Computed values

Pt₂Pd₂Se₄Te₃S, two-dimensional crystal
functional: DFT (r2SCAN)
directionally averaged hole effective mass (harmonic mean): 2.304 m_0
mixing energy relative to isostructural PtPdSe₂S₂ and PtPdSe₂Te₂ sheets: 5.411 meV atom⁻¹

monoclinic TaNbP₂ in No. 7
functional: DFT (r2SCAN)
enthalpy of formation: -1.07 eV per atom

rocksalt scandium mononitride in No. 225, C incorporated on the N sublattice, 1 in 16
functional: DFT (PBEsol)
length of lattice vector a: 4.476 Å
average of the 6 shortest interatomic distances from the doping site: 2.255 Å
relative change in volume per atom: 0.730 %

rock-salt ZrN in Fm-3m, O substituting for N, 1 in 16
functional: DFT (PBEsol)
length of lattice vector a: 4.554 Å
average of the 6 shortest interatomic distances from the doping site: 2.359 Å
relative change in volume per atom: 0.120 %

rutile germanium oxide in No. 136, (1 0 1) facet, 4.8 Å film
functional: HSE06@PBE
computed direct band gap: 5.272 eV
experiment: bulk GeO2 (rutile, P42/mnm): band gap 4.6 eV (single crystal, spectroscopic ellipsometry)

monoclinic HfSn₂N₄ in No. 11
functional: DFT (r2SCAN)
V/N: 16.4 Å3/atom

rhombohedral gallium in No. 166, (0001) facet, 12.3 Å film
functional: DFT (r2SCAN)
DOS within ~0.2 eV of E_F: 0.428 states/eV per atom

orthorhombic VW₂N₃ in No. 38
functional: DFT (PBE)
DOS within ~0.4 eV of E_F: 0.507 states/eV per atom

rhombohedral IrNi₃ in No. 166, (112̄0) facet, 5.2 Å film
functional: DFT (PBE)
average nearest-neighbour interatomic distance: 2.403 Å
slab thickness d between the centres of the outermost atoms: 3.681 Å
separation of the closest pair of atoms: 2.377 Å

orthorhombic ZrTa₂C₃ in No. 59, neutral interstitial C, 24-atom cell
functional: DFT (PBE)
largest host-atom relaxation distance: 0.356 Å

chalcopyrite silver gallium diselenide, (1 1 0) facet, 4.3 Å film
functional: HSE06@PBE
computed bandgap energy: 3.08 eV
experiment: bulk AgGaSe2 (chalcopyrite, I-42d): band gap 1.83 eV (300 K)

tetragonal iron diantimonide in No. 140, neutral Fe-on-Sb antisite defect, 24-atom cell
functional: DFT (PBEsol)
DOS within ~0.4 eV of E_F: 0.840 states/eV per atom
spin polarization around the Fermi energy: -9.67 %
total spin moment per cell: 3.401 Bohr magnetons
maximum atom-resolved spin moment: 2.899 Bohr magnetons

tetragonal CaZrAl₂Pb₂ in No. 107, (1 0 0) facet, 6.4 Å film
functional: DFT (LDA)
remark: doubtful
DOS within ~0.2 eV of E_F: 0.661 states/eV per atom

rhombohedral Cd₂SeTe in No. 160, (112̄0) facet, 6.8 Å film
functional: DFT (PBE)
conduction band minimum below the vacuum level: 4.05 eV

orthorhombic Ga₂AlAs₃ in No. 44, neutral Al-on-Ga antisite defect, 30-atom cell, from the pure elements
functional: DFT (PBEsol)
E_form: -0.24 eV

cubic Ti₄Co₇Ge₆ in No. 229, Fe incorporated on the Co sublattice (6-fold site), 1 in 14
functional: DFT (PBEsol)
DOS within ~0.4 eV of E_F: 0.571 states/eV per atom